| crystal | space group | system | theory | calculated VBM–CBM gap [eV] | measured |
|---|---|---|---|---|---|
| As1 In3 S4 Zn1 | P1, no. 1 | - | HISS | 2.66 | - |
| N2 Sc2 Ti1 | Immm, no. 71 | - | PBEsol+DMFT | 0.00 | - |
| Br4 K2 Sn1 | C2/m, no. 12 | - | r2SCANh | 3.21 | - |
| As4 Ga7 P1 Sb2 | R3m, no. 160 | - | r2SCAN0+SOC | 1.01 | - |
| Sr4Mg2Sb3As | Cm | - | DFT-HSE06 | 1.47 | - |
| Al1 Ga2 N3 | Imm2, no. 44 | +2% (001) biaxial strain | M06 | 4.24 | Al1 Ga2 N3 (alloy, P63mc): band gap 4.09 eV (film, photoluminescence peak) |
| Bi1 Ga1 O3 | Cm, no. 8 | -1% (001) biaxial strain | DFT-r2SCAN | 2.56 | - |
| Br2 Cd1 F1 Tl1 | P2₁/m, no. 11 | -1% (001) biaxial strain | DFT-HSE06 | 4.25 | - |